With r²SCAN, we obtain for K2TaCl6 (Fm-3m) a DOS near EF (about ±0.2 eV) of 0.990 states/eV per atom.

With r²SCAN, we obtain for triclinic Al2ZnS2TeSe (P1) (same cell size and shape as ZnGa2S2TeSe) a strong-absorption onset (α = 10 μm⁻¹) of 3.552 eV, a reflectance R at λ = 589 nm of 19.75 %, a refractive index at 589 nm of 2.600, an imaginary part of the refractive index at 589 nm of 0.000, a refractive index at 193 nm of 2.358 and an imaginary part of the refractive index at 193 nm of 2.054.

With DSH, we obtain for monoclinic GeClBr (C2/m) a calculated energy gap of 4.02 eV.

With MACE-MPA-0 (machine-learned potential), we obtain for tetragonal Al4Ga2P3Sb3 (P-4m2) ((001)-plane biaxial strain: -1.2%) a cell volume per atom of 24.5 A^3/atom.

With r²SCAN, we obtain for hexagonal Al3Ir2RuSc3 (P-62m) an enthalpy of formation of -0.89 eV/atom.

Calculations on InAl4P4As (Imm2) with B1WC yield a calculated energy gap of 2.03 eV.

With GGA-PBEsol, we obtain for monoclinic Ga2MgSr2As4 (C2/m) an enthalpy of formation of -0.70 eV/atom.

With r²SCAN, we obtain for Zr (Fm-3m) a cell volume per atom of 23.3 A^3/atom. Measurements on Zr (Im-3m) find a volume of 23.72 Å³/atom (diffraction).

With r²SCAN, we obtain for tetragonal Y2Mg (I4/mmm) (same cell size and shape as MgLa2) an average nearest-neighbor distance of 3.415 Å and an average distance from the Y site to its 14 nearest neighbors of 3.760 Å.

Calculations on A15 Nb3Si (Pm-3n) (+1.2% biaxial strain in the (111) plane) with GGA-PBEsol yield a reflectance R at λ = 589 nm of 57.22 %, a refractive index at 589 nm of 3.581, an imaginary part of the refractive index at 589 nm of 3.535, a refractive index at 193 nm of 1.871 and an imaginary part of the refractive index at 193 nm of 2.501.

With GGA-PBEsol, we obtain for rhombohedral NbAg3SeTe3 (R3m) a harmonic mean of the directional hole effective masses of 0.404 m0, a G_VRH of 12.40 GPa, an isotropic Young's modulus in the Voigt–Reuss–Hill (VRH) scheme of 31.87 GPa, an elastic tensor component C11 of 39.25 GPa and an elastic tensor component C12 of 14.97 GPa.

Calculations on monoclinic AgAu2La8 (C2/m) with PET-MAD-S 1.6 (machine-learned potential) (remark: without LO-TO splitting) yield a highest optical phonon frequency at Γ of 119 cm-1.